Calculated properties

PBE+D3(BJ) gives CdSn₂ZnO₄ in Pmm2 (P = 6 GPa) a density of states within about 0.2 eV of the Fermi level of 0.119 states/eV per atom.
LDA predicts that Lu₄IrAuAg₂ in R-3m (under uniaxial strain of -3.6% in the [0001] direction) has a density of states within about 0.2 eV of the Fermi level of 0.563 states/eV per atom.
LDA predicts that NbWO₄ in Cmmm (under uniaxial strain of +2.25% in the [001] direction) has a density of states within about 0.2 eV of the Fermi level of 0.516 states/eV per atom.
PW91 predicts that an atomically thin sheet of lithium gallium ditelluride (in the InGaTe₂ lattice) has a density of states within about 0.2 eV of the Fermi level of 0.807 states/eV per atom.
GGA-PBEsol gives HfPtS₄ in P-4m2 a density of states within about 0.2 eV of the Fermi level of 0.505 states/eV per atom.
GGA-PBE predicts that a sheet of TaSe2 (-1.2% biaxial strain in its plane) has a density of states within about 0.2 eV of the Fermi level of 0.810 states/eV per atom, an energy relative to the unstrained cell of 4.320 meV/atom and a mean in-plane stress, positive in tension of -1.653 N/m.
optB88-vdW gives Cu₃SiTe in Pmmm a density of states within about 0.2 eV of the Fermi level of 0.491 states/eV per atom.
GGA-PBE gives B2 CoFe in Pm-3m (-2% equibiaxial strain in (001)) a density of states within about 0.2 eV of the Fermi level of 0.740 states/eV per atom, a mean Fermi velocity of 3.775 10⁵ m/s, a spin polarisation near the Fermi level of -59.02 % and a largest spin moment on one atom of 2.700 μB. Experimentally, unstrained CoFe (Pm-3m) has an ordered moment of 2.9 μB (for Fe, ordered alloy, neutron diffraction and magnetometer).
GGA-PBE predicts that Ag₅CuSn₂ in Pm (under uniaxial strain of -3.6% in the [001] direction) has a density of states within about 0.2 eV of the Fermi level of 0.286 states/eV per atom, an energy relative to the unstrained cell of 6.482 meV/atom and a uniaxial stress, positive in tension of -3.273 GPa.
GGA-PBEsol gives CdI2-type rhodium ditelluride (-2.4% equibiaxial strain in (0001)) a density of states within about 0.2 eV of the Fermi level of 0.500 states/eV per atom, a mean Fermi velocity of 6.683 10⁵ m/s, an energy relative to the unstrained cell of 12.15 meV/atom and a mean in-plane stress, positive in tension of -3.584 GPa.
LDA predicts that ScBN₂ in Amm2 has a density of states within about 0.2 eV of the Fermi level of 0.076 states/eV per atom.
rSCAN predicts that Fe₃NiSb₄ in P2/m has a density of states within about 0.2 eV of the Fermi level of 0.780 states/eV per atom, a spin polarisation near the Fermi level of -46.95 % and a largest spin moment on one atom of 2.125 μB.
GGA-PBEsol predicts that dyscrasite (Ag₃Sb) in Pmm2 has a density of states within about 0.2 eV of the Fermi level of 0.282 states/eV per atom and a mean Fermi velocity of 9.552 10⁵ m/s.
r²SCAN gives ordered Ge₀.₁₂₅Si₀.₈₇₅ in R3 (remark: doubtful) a density of states within about 0.2 eV of the Fermi level of 0.075 states/eV per atom.
r²SCAN predicts that TiMoCN in P3m1 has a density of states within about 0.2 eV of the Fermi level of 0.342 states/eV per atom.
PW91 gives CaGaAl2As in P3m1 (-1% uniaxial strain along [0001]) a density of states within about 0.2 eV of the Fermi level of 0.211 states/eV per atom, an energy relative to the unstrained cell of 0.586 meV/atom and a uniaxial stress, positive in tension of -0.745 GPa.
WC gives CoAl₃ in P4/mmm a density of states within about 0.2 eV of the Fermi level of 0.461 states/eV per atom and a mean Fermi velocity of 5.760 10⁵ m/s.
r²SCAN gives monostrontium ruthenate in Pm-3m (in the SrHfO₃ lattice) a density of states within about 0.2 eV of the Fermi level of 0.286 states/eV per atom, a spin polarisation near the Fermi level of -41.72 % and a largest spin moment on one atom of 1.789 μB. Experimentally, SrRuO3 (Pnma) has an ordered moment of 1.4 μB (for Ru, at a low temperature, by neutron diffraction, on a powder).
LDA gives L10 titanium monoaluminide (-2.4% equibiaxial strain in (100)) a density of states within about 0.2 eV of the Fermi level of 0.834 states/eV per atom, a mean Fermi velocity of 3.952 10⁵ m/s, an energy relative to the unstrained cell of 11.96 meV/atom and a mean in-plane stress, positive in tension of -5.354 GPa.
vdW-DF2 gives PdTaNbS₆ in Cm (under uniaxial strain of +2.25% in the [010] direction) a density of states within about 0.2 eV of the Fermi level of 0.114 states/eV per atom.
GGA-PBEsol predicts that TiWGa₆ in C2/m has a density of states within about 0.2 eV of the Fermi level of 0.281 states/eV per atom.
GGA-PBEsol gives Pd2MgNiO4 in C2/m a density of states within about 0.2 eV of the Fermi level of 0.333 states/eV per atom and a largest spin moment on one atom of 0.000 μB.
GGA-PBEsol gives MoNb2CN2 in P3m1 a density of states within about 0.2 eV of the Fermi level of 0.510 states/eV per atom, a shear modulus (Hill average) of 121.7 GPa, a Young's modulus (Hill average) of 323.6 GPa, an elastic constant C11 of 501.6 GPa, an elastic constant C12 of 225.9 GPa and an elastic constant C13 of 239.9 GPa.
GGA-PBEsol gives RhAl₃ in P-6m2 a density of states within about 0.2 eV of the Fermi level of 0.485 states/eV per atom and a mean Fermi velocity of 5.332 10⁵ m/s.
optB86b-vdW predicts that SiTa in P6₃/mmc has a density of states within about 0.2 eV of the Fermi level of 0.480 states/eV per atom and a mean Fermi velocity of 5.193 10⁵ m/s.
rSCAN gives IrMn in P4/mmm (remark: not the ground state) a density of states within about 0.2 eV of the Fermi level of 0.757 states/eV per atom, a mean Fermi velocity of 5.081 10⁵ m/s, a spin polarisation near the Fermi level of 20.36 % and a largest spin moment on one atom of 3.143 μB.
r²SCAN gives TiWRu₂ in P4/mmm a density of states within about 0.2 eV of the Fermi level of 0.669 states/eV per atom and a mean Fermi velocity of 4.652 10⁵ m/s.
GGA-PBEsol gives PbSiGe₆ in Amm2 (remark: doubtful: the k-mesh, or the interpolation on it, may be too coarse) a density of states within about 0.2 eV of the Fermi level of 0.070 states/eV per atom.
GGA-PBE gives AsMn₂SbO₆ in R3m a density of states within about 0.2 eV of the Fermi level of 0.149 states/eV per atom, a spin polarisation near the Fermi level of 100 % and a largest spin moment on one atom of 3.734 μB.
GGA-PBEsol gives KCrCl₃ in Pm-3m a density of states within about 0.2 eV of the Fermi level of 0.152 states/eV per atom, a spin polarisation near the Fermi level of 100 % and a largest spin moment on one atom of 3.627 μB.
GFN1-xTB (tight binding) gives a sheet of NbS2 (+3% uniaxial strain in its plane, at right angles to a shortest lattice vector) a density of states within about 0.2 eV of the Fermi level of 1.480 states/eV per atom, an energy relative to the unstrained cell of 4.193 meV/atom and a uniaxial stress, positive in tension of 1.369 N/m.
GGA-PBE predicts that InAuH₂O₄ in Pm has a density of states within about 0.2 eV of the Fermi level of 0.301 states/eV per atom.